Calculated properties

Calculations on the lithium barium tantalum oxide Li2BaTa2O7 in I4/mmm (+1.5% uniaxial strain along [110]) with r²SCAN yield an energy relative to the unstrained structure of 2.094 meV/atom and a uniaxial stress (tension positive) of 3.850 GPa.
With AM05, we obtain for PbSi3C4 in P3m1 (+1.5% uniaxial strain along [11-20], other dimensions held) an energy relative to the unstrained structure of 3.115 meV/atom and a uniaxial stress (tension positive) of 5.259 GPa.
Calculations on chalcopyrite AgAlSe2 in I-42d (-1.5% biaxial strain in the (110) plane) with PBE (remark: without LO-TO splitting) yield a highest phonon wavenumber at q = 0 (without LO–TO splitting) of 351 cm-1.
Calculations on intermetallic W2Nb3 in Fmmm (-1% biaxial strain in the (001) plane) with MACE-MPA-0 (machine-learned potential) yield a mean atomic volume of 17 Å³/atom.
With PBEsol, we obtain for InAlN2 in P3m1 an electron effective mass m* of 0.14 m_0.
Calculations on HfGe2SiO8 in Pmmm with r²SCAN yield a mean atomic volume of 10 Å³/atom.
With PBE+D3, we obtain for BiSbSeTe2 in C2/m (+3% biaxial strain in the (100) plane) an energy relative to the unstrained structure of 12.91 meV/atom and an average of the two in-plane principal stresses (tension taken as positive) of 2.030 GPa.
Calculations on MoSSe in P3m1 (+1.5% biaxial strain in the (0001) plane) with GFN1-xTB (tight binding) (remark: doubtful: it relaxed to a cell whose proportions differ from the given one's by over 8%) yield a mean atomic volume of 20 Å³/atom.
With MACE-MPA-0+D3(BJ) (machine-learned potential), we obtain for lithium barium fluoride in Pm-3m (+1.5% shear strain between [110] and [001]) (remark: without LO-TO splitting) a highest phonon wavenumber at q = 0 (without LO–TO splitting) of 381 cm-1.
With PBE, we obtain for intermetallic Pt3IrAl4 in R3 (+1% uniaxial strain along [0001]) a mean atomic volume of 15 Å³/atom.
Calculations on gallium(III) arsenide in P63/mmc with PBEsol yield a mean atomic volume of 19 Å³/atom. As measured, GaAs (F-43m) has a volume of 22.59 Å³/atom (diffraction).
With PET-OMAD-S (machine-learned potential), we obtain for NbNiGe2Si2 in C2 (at 10 GPa) a mean atomic volume of 14 Å³/atom.
With rev-vdW-DF2, we obtain for In2TeSe in Cm a mean atomic volume of 33 Å³/atom.
With MACE-MPA-0 (machine-learned potential), we obtain for Pb2TiMnO6 in P4/mmm a C44 of 89.03 GPa.
With PBEsol, we obtain for the yttrium nickel silicide YNi2Si2 in I4/mmm (at 2 GPa) a density of states within about 0.2 eV of the Fermi energy of 0.601 states/eV per atom.
With GFN1-xTB (tight binding), we obtain for cubic titania in Fm-3m an energy relative to anatase of 298.4 meV/atom.
Calculations on Au2CuInSn4 in P2/m (+1.5% uniaxial strain along [100]) with MACE-MPA-0 (machine-learned potential) yield an energy relative to the unstrained structure of 0.876 meV/atom and a uniaxial stress (tension positive) of 0.751 GPa.
Calculations on the lithium strontium tantalum oxide LiSr3TaO6 in R-3c with PBE0@PBE yield a calculated direct band gap of 6.328 eV.
Calculations on a free-standing 2D crystal of Cd2PCl (+0.8% uniaxial strain in its plane, at right angles to a shortest lattice vector) with MS2 (remark: doubtful) yield an electron affinity of 4.4 eV.
With HSE06, we obtain for zinc metatitanate in C2/m a calculated direct band gap of 5.285 eV. Experiment gives ZnTiO3 (R-3) a band gap of 3.06 eV.
With PET-OMAD-S+D3(BJ) (machine-learned potential), we obtain for tantala in Pmm2 (-2% biaxial strain in the (001) plane) an energy relative to the unstrained structure of 11.25 meV/atom and an average of the two in-plane principal stresses (tension taken as positive) of -7.408 GPa.
Calculations on ZnHgSTe in P3m1 with PBEsol yield a mean atomic volume of 26 Å³/atom.
With PBE+D3(BJ), we obtain for bismuth oxyselenide in I4/mmm (remark: without LO-TO splitting) a highest phonon wavenumber at q = 0 (without LO–TO splitting) of 434 cm-1.
Calculations on sillimanite (Al2SiO5) (-0.8% biaxial strain in the (100) plane) with rigid-ion Morse (force field) yield an energy relative to the unstrained structure of 1.311 meV/atom and an average of the two in-plane principal stresses (tension taken as positive) of -2.632 GPa.